Calculated properties

[vdW-DF-cx] ordered LiMg0.5Zn0.5 [Fm-3m]: min. optical phonon freq. at Γ (imag. as negative) = 158.7 cm^-1
[HSE06] WCu2Ag [P4/mmm]: C13 = 110.4 GPa, C33 = 191.8 GPa, C44 = 72.71 GPa, Hill-averaged Poisson ratio = 0.349, longitudinal acoustic velocity (polycrystalline average) = 4.299 km s⁻¹, aggregate shear-wave velocity V_S = 2.071 km s⁻¹
[rev-vdW-DF2] HfSe2 [R-3m]: atomic volume = 25.8 Å3/atom
[LMBJ] BaAlGaSe4 [Ama2], +3% uniaxial strain along [001]: calculated direct band gap = 3.387 eV
[r2SCAN+D3(BJ)] SnTe2 [R-3m]: density = 6.509 g/cm³, average distance from each atom to its closest neighbor = 2.965 Å, lattice parameter a = 4.157 Å, cell length c = 19.12 Å, average distance from the Sn site to its 6 nearest neighbors = 2.965 Å
[PBEsol] Ag2InGaO4 [R-3m], (1+1) SL: shear modulus (VRH average) = 36.39 GPa, modulus of elasticity (Hill average) = 100.2 GPa, C11 = 187.2 GPa, C12 = 84.66 GPa, C13 = 89.42 GPa, C33 = 377.0 GPa
[HSE06] V2MoCu [P4/mmm]: min. optical phonon freq. at Γ (imag. as negative) = 155.5 cm^-1
[HSE06] MnPt [Pmma] (remark: not the ground state; doubtful): atomic volume = 15.4 Å3/atom [expt.: MnPt (P4/mmm): volume = 14.66 Å³/atom (diffraction)]
[r2SCAN+D3(BJ)] ZnS [R-3m]: calculated energy gap = 2.61 eV [expt.: ZnS (β, F-43m): band gap = 3.6 eV (0 K)]
[PBEsol] BiSbGeO5 [Cm], uniaxially strained by +0.8% along [001]: min. optical phonon freq. at Γ (imag. as negative) = 44.44 cm^-1, direction-averaged optical dielectric constant = 5.308, polarization-averaged long-wavelength refractive index = 2.304
[HSE06] Cs2AuAs [Cmcm], at 8 GPa: calculated direct band gap = 1.221 eV
[MS-PBEl] BeCd3SeTe3 [Pmm2]: CBM effective mass = 0.11 m_0
[PBEsol] BaFe2PAs [I4mm], uniaxially strained by +0.75% along [100] (remark: without LO-TO splitting): highest optical phonon frequency at Γ = 421 cm^-1
[HISS] Nb3SeTe8 [C2/m]: calculated energy gap = 0.00 eV
[r2SCAN] RbC [P-62m]: static relative permittivity = 8.0
[r2SCAN] Mn4Zn3GaGe4 [Amm2]: density of states N(E) averaged over approximately E_F ± 0.4 eV = 0.445 states/eV per atom, spin polarization near E_F = -8.32 %, maximum local spin moment = 2.751 μ_B
[r2SCAN] Ba2Mg2SeS3 [Pmm2], +2% uniaxial strain along [001]: E_strain = 2.506 meV/atom, stress along the uniaxial loading direction (positive for tension) = 1.498 GPa
[HSE06] CrRh4CuGa2 [P4/mmm], at 10 GPa: density of states N(E) averaged over approximately E_F ± 0.4 eV = 0.250 states/eV per atom, maximum local spin moment = 2.933 μ_B
[BEEF-vdW] chalcopyrite AgTlSe2 [I-42d], -2.25% biaxial strain in the (100) plane: E_strain = 2.926 meV/atom, mean in-plane stress σ_∥ (positive = tensile) = -0.658 GPa
[HSE06] ZrSc2Pt3Pd3In3 [Imm2], -2% equibiaxial strain in (100): atomic volume = 17.3 Å3/atom
[LDA] InBi [P63mc] (remark: doubtful: it includes the strain energy of another functional's geometry): ΔE (vs. P4/nmm phase) = 52.43 meV/atom
[PBEsol] ordered Mg0.4Zn0.6O [I4/mmm]: min. optical phonon freq. at Γ (imag. as negative) = 102.6 cm^-1
[PET-OMat-S (machine-learned potential)] CsCuC2 [P4/mmm]: atomic volume = 28.8 Å3/atom
[HSE06] Ir2PdGa [P4/mmm], in the Ir2NiGa lattice: min. optical phonon freq. at Γ (imag. as negative) = 64.11 cm^-1